tetragonal ZnMoNbTi (P4mm), (110) face, film 6.9 angstroms in thickness by DFT-LDA → theoretical E_gap 0.00 eV
tetragonal InV₂ (I4/mmm) by optB88-vdW → theoretical E_gap 0.00 eV
monoclinic AsP (P2/m), sheet, 2-layer slab by HSE06+D3(BJ) → theoretical E_gap 1.55 eV; vs experimental value: bulk AsP (alloy, Cmce): band gap 0.23 eV (FTIR absorption)
trigonal Si₄CGe₃ (P3m1), (112̄0) face, film 3.7 angstroms in thickness by HSE06 hybrid DFT → theoretical E_gap 1.16 eV
hexagonal VSe₂ (P6₃/mmc) by r2SCAN meta-GGA → theoretical E_gap 0.00 eV
trigonal PtSSe (P3̄m1), sheet, 4-layer slab by DFT-LDA (remark: doubtful: the gap is so narrow that the bands may be crossed or inverted) → theoretical E_gap 0.11 eV
monoclinic K₄RbF₅ (C2/m), (010) face, film 7.6 angstroms in thickness by HSE06 hybrid DFT → theoretical E_gap 6.28 eV
rhombohedral Pd₄Rh (R3̄m), (101̄1) face, film 4.7 angstroms in thickness by HSE06 hybrid DFT → theoretical E_gap 0.00 eV
monoclinic As₄SeS₃Br₄ (Cm) by HSE06+D3 → theoretical E_gap 2.06 eV
trigonal CoIr (P3̄m1), (101̄0) face, film 9.2 angstroms in thickness by TM → theoretical E_gap 0.00 eV
monoclinic AuRbSeS₂ (C2/c) by DFT (PBEsol) → theoretical E_gap 1.28 eV
Ca2Al2O5 (Ima2) by TPSSh → theoretical E_gap 4.72 eV
monoclinic Sn₅PbTe₆ (C2/m), (010) face, film 13.4 angstroms in thickness by HSE06 hybrid DFT → theoretical E_gap 0.79 eV
rhombohedral Ca₂NH (R3̄m), (112̄0) face, film 7.1 angstroms in thickness by r2SCAN+rVV10 → theoretical E_gap 1.47 eV
tetragonal AlCuCoTa (P4mm), (110) face, film 4.0 angstroms in thickness by DFT (PBEsol) → theoretical E_gap 0.00 eV
orthorhombic InAgS₂ (Pmn2₁), (100) face, film 10.3 angstroms in thickness by HSE06 hybrid DFT → theoretical E_gap 1.75 eV; vs experimental value: bulk InAgS2 (phase not stated): band gap 1.9 eV (300 K, thermal gap)
tetragonal FeCa₂O₃Br (P4/nmm), sheet, 2-layer slab by r2SCAN+rVV10 (remark: not the ground state) → theoretical E_gap 0.00 eV
orthorhombic AgScSe₂ (P2₁2₁2₁), (001) face, film 6.5 angstroms in thickness by HSE06 hybrid DFT → theoretical E_gap 2.79 eV
Ca2AgInSe4 (I-42m) by HSE06 hybrid DFT → theoretical E_gap 2.32 eV
orthorhombic IrHf₂Si₂ (Immm), (100) face, film 3.8 angstroms in thickness by HSE12+SOC → theoretical E_gap 0.00 eV
Sr₄Sb₂N, (100) film, approximately 10 Å thick, indexed in the ordered unit cell, with Bi on the outermost Sb sites by HSE06 hybrid DFT → theoretical E_gap 0.00 eV
rhombohedral IrSr₆Ba₈ (R3̄), (112̄0) face, film 11.4 angstroms in thickness by DFT (PBEsol) → theoretical E_gap 0.00 eV
RuCuZn2 (R-3m), (11-20) surface, 13.4 Å film by HSE06 hybrid DFT → theoretical E_gap 0.00 eV
CaAu2GaGe (P4/nmm), (100) surface, 4.3 Å film by HSE06 hybrid DFT → theoretical E_gap 0.00 eV
tetragonal PbZrO₄ (I4₁/a), (110) face, film 3.7 angstroms in thickness by HSE06 hybrid DFT → theoretical E_gap 2.46 eV
ZrTiPd2, (110) film, about 13 Å thick (on the ordered crystal's own axes), with Zn for the outermost Pd by r2SCAN meta-GGA → theoretical E_gap 0.00 eV
hexagonal AgAu₃ (P6₃/mmc) by HSE06 hybrid DFT → theoretical E_gap 0.00 eV
tetragonal CuNiNb₆ (I4/mmm), (100) face, film 11.6 angstroms in thickness by r2SCAN+rVV10 → theoretical E_gap 0.00 eV
Y6Ru5Ag (Immm), (001) surface, 21.5 Å film by DFT (PBEsol) → theoretical E_gap 0.00 eV
Ni₂Hf₂Mg, (100) film, with a thickness of about 7 Å, orientation given in the ordered crystal's own axes by HSE06 hybrid DFT → theoretical E_gap 0.00 eV
orthorhombic AlIn₂As₃ (C222₁), (110) face, film 16.9 angstroms in thickness by HISS → theoretical E_gap 1.56 eV
orthorhombic Cd₃LaMg₂ (Amm2) by DFT (PBEsol) → theoretical E_gap 0.00 eV